{"compound": "Sc3GaN", "space_group": "Pm-3m", "method": "r²SCAN", "elastic constant (C11) [GPa]": 256, "elastic constant (C12) [GPa]": 50.7, "elastic constant (C44) [GPa]": 90.2}
{"compound": "Rb3Co(CN)6", "space_group": "P21/c, no. 14", "method": "r2SCAN shifted to the HSE06 gap", "onset of direct absorption at 1 per μm [eV]": 6.96, "calculated onset above band gap [eV]": 0.09, "onset of direct absorption at 10 per μm [eV]": 7.79, "direct absorption at 589 nm [per μm]": 0.00, "efficiency of an ideal solar cell 0.5 μm thick by direct absorption [%]": 0.0}
{"compound": "Y4CPSe2", "space_group": "P2/m, no. 10", "method": "r²SCAN", "elastic constant (C46) [GPa]": 17.2}
{"compound": "CoRe2O8", "space_group": "P-3m1, no. 164", "measured": "saturation moment per atom 0.1818 μB (powder, 2 K, VSM M-H curve to 9 T)", "method": "r2SCAN+U+rVV10", "magnetic moment [μB per atom]": 0.3}